Calculated properties

| compound | symmetry | case | method | remark | result | experiment |
|---|---|---|---|---|---|---|
| ilmenite-type zinc tin trioxide | - | Hf_{Zn} center, 1 in 8 | HSE06 | - | calculated largest energy gap near the Fermi level 2.152 eV; calculated HOMO-LUMO energy gap ΔE_HL 1.610 eV | undoped ZnSnO3 (R-3): optical gap = 3.7 eV (at an unstated temperature, by optical absorption) |
| cadmoselite (cadmium(II) selenide) | - | Mn_{Cd} center, 1 in 18 | PBEsol | - | calculated largest energy gap near the Fermi level 0.374 eV; calculated HOMO-LUMO energy gap ΔE_HL 0.374 eV | undoped CdSe (P63mc): band gap = 1.74 eV (300 K) |
| chalcopyrite magnesium silicon arsenide | I-42d | Fe_{Mg} center, 1 in 10 | HSE06 | - | calculated largest energy gap near the Fermi level 1.664 eV; calculated HOMO-LUMO energy gap ΔE_HL 1.664 eV; total spin magnetic moment of the cell 4 μ_B; largest on-site spin moment 3.553 μ_B | undoped MgSiAs2 (I-42d): band gap = 1.83 eV |
| calcium metastannate | R-3 | Mg_{Ca} center, 1 in 14 | r2SCAN | - | calculated largest energy gap near the Fermi level 3.732 eV; calculated HOMO-LUMO energy gap ΔE_HL 3.732 eV | undoped CaSnO3 (R-3): band gap = 4.4 eV (powder, optical absorption) |
| CuPN2 | I-42d | Ir_{Cu} center, 1 in 10 | HSE06 | doubtful | calculated largest energy gap near the Fermi level 1.767 eV | - |
| HfZr3O8 | I-42m | Ta_{Zr} center (site 2 of 2), 1 in 12 | r2SCAN | - | calculated largest energy gap near the Fermi level 3.918 eV; calculated HOMO-LUMO energy gap ΔE_HL 0.305 eV | - |
| TlCdCrCl6 | P312 | - | HSE06 | - | calculated largest energy gap near the Fermi level 3.528 eV; calculated HOMO-LUMO energy gap ΔE_HL 3.528 eV; largest on-site spin moment 2.887 μ_B | - |
| aluminum trihydride | Cmcm | neutral V_{H} center (site 2 of 4), 72-atom cell | PBEsol+D3(BJ) | - | calculated largest energy gap near the Fermi level 1.388 eV; calculated HOMO-LUMO energy gap ΔE_HL 0.597 eV | undoped AlH3 (R-3c): optical gap = 3.72 eV (powder, UV-vis diffuse reflectance absorption edge) |